Calculated properties

Li1 Na1 Nb1 O6 Ta1 (space group R3, #146), uniaxially strained by +2.4% along [0001] / HSE06@PBE / calculated lowest direct band-gap energy E_dir 6.240 eV
Cu3Au-type PdAu3 / DFT (PBEsol) / cell volume per atom 16.3 Å³/atom
Mo1 N4 W3 (space group Pmm2, #25), (100) in-plane biaxial strain of -0.8% / DFT (PBE) / cell parameter a 2.888 angstrom / cell length b 5.747 angstrom / unit-cell edge length c 4.935 angstrom / mass density 14.26 g/cm3 / ⟨dNN⟩ 2.173 angstrom / shortest W–neighbor distance in the first coordination shell 2.143 angstrom
Al2 Ga2 P1 Sb3 (space group P3m1, #156), (0001) in-plane biaxial strain of +3% / HSE06 hybrid DFT (remark: doubtful: it includes the strain energy of another functional's geometry) / energy relative to the unstrained structure 16.46 meV per atom
Ga5 In2 P2 Sb5 (space group Cm, #8) / PBE+D4 / calculated bandgap 0.00 eV
Co1 Rh1 (space group Cmmm, #65) / PET-OMat-S (machine-learned potential) (remark: without LO-TO splitting) / highest phonon wavenumber at q = 0 (without LO–TO splitting) 246 1/cm
ZrSiTe (space group P4/nmm), -2% uniaxial strain along [110] / PBE+D3(BJ) / energy relative to the unstrained structure 5.547 meV per atom / stress along the uniaxial loading direction (positive for tension) -4.294 GPa
Al3 In1 O6 (space group Cm, #8), using the GaAl3O6 cell parameters / DFT (PBEsol) (remark: doubtful) / hole effective mass mh* harmonically averaged over directions 0.988 m0
Ir1 Ni1 Si2 Ti2 (space group P2_1/m, #11) / PET-OMat-S (machine-learned potential) / bulk modulus B0 185 GPa
Ga1 In4 Sb5 (space group R3m, #160) / vdW-DF / cell volume per atom 37.7 Å³/atom
MgZnO2 (space group P3m1), +0.5% biaxial strain in the (0001) plane / PW91 / calculated lowest direct band-gap energy E_dir 1.710 eV [measured: MgZnO2 (alloy, P63mc): band gap 4.5 eV (film)]
Ba4Ni2In2O9 (space group Fmmm) / PBE+U / magnetic moment per atom 0.00 μ_B/atom